Simulation summary

We ran PBE0@PBE on Ag6STeI2 (C2, #5) (ε_[001] = -1.5%, uniaxial) and found that its calculated direct gap E_g,dir is 2.064 eV.
We ran PET-OMAD-S (machine-learned potential) on Ti2Pt2SiGe (P-4m2) and found that its formation energy per atom is -0.94 eV/atom.
When Ti4VCN4 (Immm) (-0.8% biaxial strain in the (001) plane) is calculated with revPBE, the D(E) averaged from about 0.2 eV below to about 0.2 eV above E_F is 0.457 states/eV per atom.
We ran r²SCAN+rVV10 on a free-standing 2D crystal of Cr2IBr5 and found that its largest single-site spin moment (m_max) is 2.825 Bohr magnetons.
When In3ScO6 (Cm, #8) is calculated with DFT (PBEsol), the conduction-band effective mass is 0.24 m_e.
We ran DFT-LDA on GeBi4Te7 (P-3m1, #164) and found that its volume per atom is 31.1 Å³ per atom.
We ran DFT (PBEsol) on Co2RhNi (P3m1, #156) (with the lattice vectors of RuRhCo2) and found that its net magnetization is 1.18 Bohr magnetons per atom.
When MoNi6Si6 (P6/mmm, #191) (+2.4% equibiaxial strain in (0001)) is calculated with DFT (PBE) (remark: without LO-TO splitting), the highest-frequency Γ mode without LO–TO splitting is 462 cm^-1.
We ran DFT (PBEsol) on SnAgAu2 (Amm2, #38) (uniaxial strain ∥ [001]: +4.5%, transverse dimensions constant) and found that its mean nearest-neighbor separation is 2.919 Å, its d_min(Au–first shell) is 2.902 Å and its longest center-to-vertex distance in the Au coordination polyhedron is 3.255 Å.
We ran PBE+D3(BJ) on GaInAg2S4 (I-4, #82) (uniaxial strain ∥ [001]: -2.4%, transverse dimensions constant) and found that its strain energy per atom is 2.995 meV per atom and its applied uniaxial stress (σ > 0 for tension) is -1.796 GPa.
We ran HSE06@PBE on HgCdS2 (P3m1, #156) (+2.4% biaxial (10-10) strain at constant perpendicular cell length) and found that its calculated bandgap is 0.98 eV.
When NbTaK2S6 (P4/m, #83) (P = 6 GPa) is calculated with DFT (PBE), the D(E) averaged from about 0.2 eV below to about 0.2 eV above E_F is 0.247 states/eV per atom.
When manganese(II) selenide (R-3m, #166) (with the lattice vectors of MnS) is calculated with DFT (PBEsol), the D(E) averaged from about 0.4 eV below to about 0.4 eV above E_F is 0.389 states/eV per atom and the largest single-site spin moment (m_max) is 3.791 Bohr magnetons.
When TiZnCu2S4 (Pmn21, #31) is calculated with MACE-MPA-0 (machine-learned potential) (remark: without LO-TO splitting), the highest-frequency Γ mode without LO–TO splitting is 389 cm^-1.
When copper cobaltite spinel is calculated with DFT (PBE), the net magnetization is 0.14 Bohr magnetons per atom.
We ran PET-OMat-S (machine-learned potential) on VNbO5 (Cm, #8) (P = 8 GPa) and found that its volume per atom is 12.9 Å³ per atom.
Measurements on AlIn3P4 (alloy, P63mc) find a band gap of 2.05 eV (nanostructure, 300 K, cathodoluminescence). We ran GW (G0W0@PBEsol) on AlIn3P4 (P-43m, #215) (+1.2% equibiaxial strain in (001)) and found that its calculated bandgap is 1.58 eV.
We ran DFT-LDA on Li2NbBiO6 (R3) and found that its C13 is 26.14 GPa, its C33 is 118.0 GPa, its C44 is 21.36 GPa, its ν (Hill average) is 0.316, its longitudinal sound velocity v_l (polycrystalline) is 4.516 km s⁻¹ and its transverse sound velocity v_t of the polycrystalline aggregate is 2.342 km s⁻¹.
When Ga2NP (P-4m2, #115) is calculated with DFT (PBE), the volume per atom is 16.3 Å³ per atom.
We ran HSE06@PBE on Ga2Al6P7N (Cm, #8) and found that its calculated direct gap E_g,dir is 1.323 eV.
Experimentally, Cd0.5Zn0.5S0.5Se0.5 (wurtzite, P63mc) has a band gap of 2.43 eV (film, 300 K, optical transmission). When ZnCdSSe (P3m1, #156) (-2.4% equibiaxial strain in (0001)) is calculated with HSE06@PBE, the calculated bandgap is 1.99 eV.
We ran rigid-ion Morse (force field) on Mg2ZnO3 (P-3m1) (-3% uniaxial strain along [0001], other dimensions held) and found that its softest optical mode frequency at q = 0 (negative if unstable) is 174.9 cm^-1.
We ran rev-vdW-DF2 on As4SeO (Pc, #7) (P = 3 GPa) and found that its calculated bandgap is 0.00 eV.
In experiments on Al0.2In0.8P (P63mc), the band gap is 1.8 eV (nanostructure, 300 K, broad cathodoluminescence peak assigned to the shell). We ran r²SCAN+rVV10 on AlIn4P5 (R3m, #160) and found that its calculated bandgap is 1.43 eV.